Within PET-OMat-S+D3(BJ) (machine-learned potential), MoSeTe in P3m1, trigonal is found to have a volume of 21.9 Å^3/atom.
C3Si5 in Amm2, orthorhombic was studied in PET-MAD-S 1.6 (machine-learned potential) (remark: doubtful: it relaxed to a cell whose proportions differ from the given one's by over 8%), where its volume equals 12.5 Å^3/atom.
Ga9Fe2Gd in P6/mmm, hexagonal was studied in PBE+U, where its volume equals 17.1 Å^3/atom.
In2GaSb3 in I-4m2 (+2% biaxial strain in the (001) plane) was studied in DFT-PBE, where its volume equals 35.0 Å^3/atom.
CoCu3 in P-6m2 was studied in MACE-MPA-0 (machine-learned potential), where its volume equals 11.7 Å^3/atom.
Within DFT-PBEsol, ScGa3O6 in R3, rhombohedral (R3 atomic arrangement with 39% mixed pairs) is found to have a volume of 10.2 Å^3/atom.
Within PBE+rVV10L, Sn2SeTe in Amm2 (-1.5% biaxial strain in the (001) plane) is found to have a volume of 28.4 Å^3/atom.
delafossite copper(I) aluminate in R-3m, rhombohedral was studied in DFT-PBEsol, where its volume equals 10.0 Å^3/atom. In the lab, CuAlO2 (R-3m) shows a volume of 10.04 Å³/atom (diffraction).
In2Ga5P7 in R3m (+3% uniaxial strain along [1-100]) was studied in PET-OMAD-S+D3(BJ) (machine-learned potential), where its volume equals 21.3 Å^3/atom.
Within DFT-PBEsol, YScO3 (yttrium orthoscandate) in P3m1, trigonal is found to have a volume of 12.1 Å^3/atom.
Within DFT-PBEsol, BiCuLuI in P3m1, trigonal is found to have a volume of 29.1 Å^3/atom.
Within SevenNet-0 (machine-learned potential), GaIn4As2Sb3 in I-4m2, tetragonal is found to have a volume of 32.3 Å^3/atom.
Within PET-OMAD-S (machine-learned potential), GaAlNAs in P3m1 is found to have a volume of 16.1 Å^3/atom.
TiSn3S8 in R-3m (+3% uniaxial strain along [11-20]) was studied in DFT (LDA), where its volume equals 21.7 Å^3/atom.
Within r²SCAN+D3(BJ), In4S3Te3 in C2/m, monoclinic (under 3 GPa pressure) is found to have a volume of 25.4 Å^3/atom.
Within PET-MAD-S 1.6+D3(BJ) (machine-learned potential), InSbSTe2 in R3m, rhombohedral is found to have a volume of 28.8 Å^3/atom.
Sn2CuAg5 in Pm, monoclinic was studied in DFT-PBEsol, where its volume equals 17.5 Å^3/atom.
Within PBE+D3(BJ), Sn2SSe3 in P3m1 is found to have a volume of 23.6 Å^3/atom.
Within DFT-PBEsol, TiSn2Pb3O9 in Pm, monoclinic (+0.8% isotropic strain within the (001) plane) is found to have a volume of 13.5 Å^3/atom.
Within MACE-MPA-0 (machine-learned potential), LiInO2 (lithium indate) in P4/mmm, tetragonal (input structure in space group P4mm) is found to have a volume of 10.6 Å^3/atom.
Within DFT-r2SCAN, Pd2CeGe2 in I4/mmm, tetragonal (under 8 GPa pressure) is found to have a volume of 17.6 Å^3/atom.
Ca4AsI5 in I4/mmm was studied in DFT (LDA), where its volume equals 36.9 Å^3/atom.
Within DFT-PBE, ScMgTe2I in I-4m2, tetragonal is found to have a volume of 35.5 Å^3/atom.
Within MACE-MPA-0 (machine-learned potential), Fe7MnB4 in Amm2, orthorhombic (under 2.5 GPa pressure) is found to have a volume of 8.8 Å^3/atom.
ZnCd2SeTe2 in P3m1, trigonal (+0.75% isotropic strain within the (0001) plane) was studied in Stillinger-Weber (force field), where its volume equals 30.2 Å^3/atom.
In2GaP3 in Imm2 was studied in DFT-r2SCAN, where its volume equals 23.8 Å^3/atom.
V2Te3 in R-3, rhombohedral (+1% isotropic strain within the (0001) plane) was studied in PET-OMat-S (machine-learned potential), where its volume equals 25.3 Å^3/atom.
Within DFT-PBE, Hg2Cd2S3Se in P3m1, trigonal (+2% isotropic strain within the (10-10) plane) is found to have a volume of 27.9 Å^3/atom.
Si2CGe in P3m1, trigonal was studied in PET-OMat-S (machine-learned potential), where its volume equals 15.2 Å^3/atom.
tetragonal perovskite barium titanium oxide (under 8 GPa pressure) was studied in DFT-PBEsol, where its volume equals 12.1 Å^3/atom. Measurements on BaTiO3 (P4mm) at ambient pressure find a volume of 12.86 Å³/atom (diffraction).
NbMg14Na in P-6m2, hexagonal (+3% isotropic strain within the (11-20) plane) was studied in DFT-PBEsol, where its volume equals 23.0 Å^3/atom.
Ni2SrS3O9 in P21, monoclinic was studied in PBE+U, where its volume equals 14.1 Å^3/atom.